WAl4 in Cm, No. 8 by HSE06 hybrid DFT => a-axis length 5.238 Å, b-axis length 17.730 Å, lattice parameter c 5.214 Å, ∠(a, c) 99.95 degrees
CeB6 in Pm-3m by AM05 => a-axis length 4.087 Å [lab value: a = 4.14 Å (CaB6 type (D21))]
Heusler Mn2VAl by vdW-DF-cx => a-axis length 5.754 Å [lab value: a = 5.932 Å (L2_1)]
lacunar spinel GaV4Se8 in F-43m by revTPSS => a-axis length 10.131 Å [lab value: a = 10.135 Å (diffraction)]
lorandite (TlAsS2) by BEEF-vdW => a-axis length 6.430 Å, b-axis length 11.822 Å, lattice parameter c 13.392 Å, ∠(a, c) 105.63 degrees
alpha-Sm in R-3m, No. 166 by vdW-DF3-opt2 => a-axis length 3.594 Å, lattice parameter c 25.943 Å [lab value: a = 3.629, c = 26.2 Å (rhombohedral)]
antifluorite K2O by LAK => a-axis length 6.373 Å [lab value: a = 6.449 Å (antifluorite)]
CeNi2Al3 in P6/mmm, No. 191 by DFT-LDA => a-axis length 5.187 Å, lattice parameter c 3.954 Å [lab value: a = 5.28, c = 4.04 Å (CaCu5 type superstructure)]
K3B6O10Br in R3m, No. 160 by RPBE => a-axis length 10.314 Å, lattice parameter c 9.284 Å [lab value: a = 10.125, c = 8.869 Å (296 K, diffraction)]
perovskite YbFeO3 by PBE+U => a-axis length 5.619 Å, b-axis length 7.633 Å, lattice parameter c 5.311 Å [lab value: a = 5.557, b = 7.57, c = 5.233 Å (diffraction, on the paper's own axes)]
pyrochlore Y2Ti2O7 by SCAN => a-axis length 10.084 Å [lab value: a = 10.097 Å (303 K, powder XRD)]
RbBiGeS4 in P21/c by revPBE+D3 => a-axis length 6.491 Å, b-axis length 6.699 Å, lattice parameter c 18.028 Å, ∠(a, c) 109.29 degrees
monoclinic KClO3 by optB88-vdW => a-axis length 4.643 Å, b-axis length 5.568 Å, lattice parameter c 6.864 Å, ∠(a, c) 108.08 degrees [lab value: a = 4.657, b = 5.591, c = 7.099 Å (single crystal, single-crystal X-ray diffraction, on the paper's own axes)]
Ba2GdInTe5 in Cmc21, No. 36 by DFT (PBEsol) => a-axis length 4.529 Å, b-axis length 20.036 Å [lab value: a = 4.501, b = 20.064, c = 14.078 Å (153 K, diffraction, on the paper's own axes)]
Zr5Pb3 in P63/mcm, No. 193 by vdW-DF2 => a-axis length 8.862 Å, lattice parameter c 6.010 Å [lab value: a = 8.529, c = 5.864 Å (D8_8)]
NaYbP2S6 in P-1, No. 2 by r2SCANh => a-axis length 6.913 Å, b-axis length 7.082 Å, lattice parameter c 9.155 Å, unit-cell parameter α 86.96 degrees, ∠(a, c) 88.13 degrees, angle between the a and b axes 88.12 degrees